Within HSE06, NiYGe$_{2}$ (space group R$\bar{3}$m) is found to have a volume of 17.6 Å^3/atom. ordered Rb$_{0.5}$K$_{2.5}$P (space group P3m1) was studied in LDA, where its volume equals 32.7 Å^3/atom. Within PET-OMAD-S (machine-learned potential), BeS (space group P42/mnm) is found to have a volume of 14.8 Å^3/atom. Within PBEsol, BaNaP (space group P4/nmm) is found to have a volume of 27.6 Å^3/atom. When BaNaP (P-62m) is measured, the volume is 28.37 Å³/atom (diffraction). Within SCAN+rVV10, RhRuBa$_{2}$Ge$_{2}$ (space group P$\bar{4}$m2) (+1% uniaxial strain along [100]) is found to have a volume of 25.9 Å^3/atom. Within PBEsol, Ru$_{2}$Mo (space group Cmcm) is found to have a volume of 14.0 Å^3/atom. Within r²SCAN+rVV10, NiLaO$_{2}$ (space group P4/mmm) is found to have a volume of 13.0 Å^3/atom. Within SevenNet-0 (machine-learned potential), PbSi$_{5}$C$_{4}$Ge$_{2}$ (space group P3m1) (remark: doubtful: it relaxed to a cell whose proportions differ from the given one's by over 8%) is found to have a volume of 15.0 Å^3/atom. ZnAgCsSe$_{2}$ (space group I$\bar{4}$m2) was studied in PET-MAD-S 1.6 (machine-learned potential), where its volume equals 27.2 Å^3/atom. Within r2SCAN, ZnCd$_{2}$O$_{3}$ (space group Cc) is found to have a volume of 14.6 Å^3/atom. CH$_{4}$ (space group I$\bar{4}$3m) (at 1.5 GPa) was studied in PET-OMat-S+D3(BJ) (machine-learned potential), where its volume equals 7.8 Å^3/atom. Sn$_{5}$S$_{2}$Se$_{2}$Te (space group R3m) (+1.2% biaxial strain in the (10-10) plane) was studied in HSE06, where its volume equals 28.0 Å^3/atom. Within MACE-MPA-0 (machine-learned potential), HfPd4Au (space group F-43m) is found to have a volume of 16.9 Å^3/atom. ordered InSe$_{0.5}$S$_{0.5}$ (space group Cm) (+2% uniaxial strain along [010]) was studied in MACE-MPA-0+D3(BJ) (machine-learned potential), where its volume equals 25.1 Å^3/atom. ordered Hf$_{0.75}$Ti$_{0.25}$P (space group P3m1) was studied in r2SCAN, where its volume equals 17.4 Å^3/atom. CdHgSTe (space group R3m) was studied in MACE-MPA-0 (machine-learned potential), where its volume equals 31.8 Å^3/atom.